First-principles data

## Al1 Cu2 Ti3 (#59), (0 1 0) slab, 8.3 Å thick film
r2SCAN results
density of states within about 0.2 eV of the Fermi level: 0.896 states/eV per atom

## ordered Cd0.25Zn0.75S (#38)
SevenNet-l3i5 (machine-learned potential) results
formation energy: -0.71 eV/atom

## As1 Be1 Li1 (#129)
PBE results
remark: doubtful: it includes the strain energy of another functional's geometry
formation energy: -0.49 eV/atom

## palladium (Pd) (#225), (1 1 1) slab, 11.2 Å thick film
PBEsol results
work function: 5.37 eV
experiment: work function = 5.55 eV ((111) face)

## ordered Sn0.5Ge0.5Se (#26), ultrathin sheet, 3-layer slab
HSE06@PBE results
theoretical smallest direct gap: 1.248 eV

## zinc-blende gallium nitride (#216), substitutional Sn on the N site (Sn_N), 1-in-27 replacement
PBEsol results
remark: doubtful
net spin moment of the cell: 0.317 μB
largest spin moment on one atom: 0.058 μB

## Ge1 N2 O1 Si1 (#8), (0 1 0) slab, 7.5 Å thick film
SevenNet-l3i5+D3(BJ) (machine-learned potential) results
surface energy: 2.18 J/m2

## scandium aluminate (ScAlO3) (#148)
LDA results
elastic constant C44: 114.2 GPa
highest zone-centre vibration of the computed cell: 707.1 cm⁻¹
Poisson's ratio (Hill average): 0.296
longitudinal speed of sound in a polycrystal: 9.451 km/s
transverse speed of sound in a polycrystal: 5.083 km/s
elastic Debye temperature: 790.0 K
experiment: ScAlO3 (Pnma): longitudinal speed of sound = 9.25 km/s (polycrystal, bulk density 4.15 g/cm3); ScAlO3 (perovskite, Pnma): transverse speed of sound = 5.72 km/s (isotropic aggregate value)

## Ba2OS (P3m1), (11-20) surface, 6.9 Å film
PBE results
electron affinity: 1.73 eV

## F14 Ge1 Si1 Tl6 (#65)
RPBE results
remark: doubtful: it includes the strain energy of another functional's geometry
formation energy: -2.27 eV/atom

## TaC, (001) film, about 9 Å thick, with Nb for the outermost Ta
PBEsol results
mean distance to the nearest neighbour: 2.131 Å
height between the outermost atoms: 6.721 Å
distance from a replaced site to the nearest atom of the rest of the film: 2.051 Å

## CsCl-type ruthenium monosilicide (#221), (1 1 0) slab, 6.2 Å thick film
PBE results
work function: 4.85 eV

## Ni3 O4 (#141), substitutional Cl on the O site (Cl_O), 1-in-16 replacement
PBEsol results
remark: doubtful
density of states within about 0.4 eV of the Fermi level: 0.537 states/eV per atom
spin polarisation near the Fermi level: 69.34 %
net spin moment of the cell: 0.992 μB
largest spin moment on one atom: 1.129 μB

## Ag1 Cu1 (#166), (11-20) slab, 5.5 Å thick film
PET-OMAD-S (machine-learned potential) results
surface energy: 1.36 J/m2

## zinc oxide (ZnO) (#136), neutral interstitial O (O_i), cell size N_atoms = 32
PBEsol results
largest shift of a host atom: 0.778 Å

## ordered Hf0.5Zr0.5 (#187), (11-20) slab, 9.5 Å thick film
PBE results
remark: doubtful: it includes the strain energy of another functional's geometry
surface energy: 1.72 J/m2